HSE06 run on Sr3Ho2O6 in R-3c (remark: 4f levels left out) finished: calculated band gap Eg = 5.10 eV
r2SCAN run on Bi1 Li1 Sr1 in P6_3/mmc finished: calculated band gap Eg = 1.06 eV
HSE06 run on Ba3 P2 S8 in P-3m1 finished: calculated band gap Eg = 2.99 eV
DD-r2SCANH with spin-orbit coupling run on scheelite-type HfSiO4 in I4_1/a finished: calculated band gap Eg = 7.86 eV; vs expt.: HfSiO4 (amorphous): band gap 6.0 eV
r2SCAN run on RbGaF4 in I41/a finished: calculated band gap Eg = 6.74 eV
evGW0 run on half-Heusler ZrIrSb finished: calculated band gap Eg = 1.90 eV; vs expt.: optical gap 1.9 eV (diffuse reflectance)
r2SCAN run on Au2 K3 O4 in Cmcm finished: calculated band gap Eg = 0.99 eV
HSE06 run on TlInS2-II in R-3m finished: calculated band gap Eg = 1.24 eV; vs expt.: TlInS2 (C2/c): band gap 2.2 eV (indirect)
r2SCAN run on Cr2 Hg1 Se4 in Imma finished: calculated band gap Eg = 0.00 eV; vs expt.: Cr2 Hg1 Se4 (spinel, Fd-3m): band gap 0.84 eV (300 K, optical measurements)
r2SCAN+rVV10 run on LiF·2H2O in Pna21 finished: calculated band gap Eg = 6.73 eV
r2SCAN run on F3 K5 Na2 O2 in I4/mmm finished: calculated band gap Eg = 2.41 eV
r2SCAN+rVV10 run on C2 O4 Tl2 in P2_1/c finished: calculated band gap Eg = 2.97 eV
rev-vdW-DF2 run on Os1 Sb1 Ta1 in F-43m finished: calculated band gap Eg = 0.53 eV
HSEsol run on Cl6 Fr1 Ta1 in P6_3mc finished: calculated band gap Eg = 4.17 eV
HSE06 run on Ca2TeSe in P63/mmc finished: calculated band gap Eg = 2.35 eV
r2SCAN run on C2 Ti1 Zr1 in P6_3/mmc finished: calculated band gap Eg = 0.00 eV
HSEsol run on Ag1 Sb1 Se4 Sn2 in Cmmm finished: calculated band gap Eg = 0.00 eV
HSE06 run on Cs2 Sn1 Te3 in C2/m finished: calculated band gap Eg = 1.69 eV
DD-r2SCANH with spin-orbit coupling run on Mg2BeSe3 in Cmc21 finished: calculated band gap Eg = 4.69 eV
r2SCAN run on Mn2 Rh1 Zn1 in I4/mmm finished: calculated band gap Eg = 0.00 eV
r2SCAN run on Ca1 F6 Si1 in R-3 finished: calculated band gap Eg = 8.74 eV
r2SCAN+rVV10 run on Br5 I1 Mg3 in P31m finished: calculated band gap Eg = 4.89 eV
HSE06 run on As1 Be2 I1 in C2/m finished: calculated band gap Eg = 2.42 eV
HSE06 run on Cl1 H2 I3 P2 in P1 finished: calculated band gap Eg = 2.86 eV
HSE06 run on Cu1 O8 Tl1 W2 in P2 finished: calculated band gap Eg = 0.70 eV
HSE06 run on Cd1 O3 Si1 in R-3 finished: calculated band gap Eg = 4.18 eV; vs expt.: Cd1 O3 Si1 (P21/c): band gap 5.1 eV (powder, 10 K, synchrotron UV-VUV luminescence excitation edge)
r2SCAN+U run on Cl3 Ti1 in P-1 finished: calculated band gap Eg = 1.40 eV
r2SCAN run on Bi1 Fe1 O3 in Cm finished: calculated band gap Eg = 1.92 eV
r2SCAN run on As2 Co1 La1 Ru1 in Cccm finished: calculated band gap Eg = 0.00 eV
r2SCAN+rVV10 run on B2 Cr1 F2 O3 in C2/m finished: calculated band gap Eg = 0.58 eV
HSE06 run on TlAgOF2 in Pnma finished: calculated band gap Eg = 0.93 eV
HSE06 run on Pt2 Se3 Tl1 in R-3m finished: calculated band gap Eg = 1.39 eV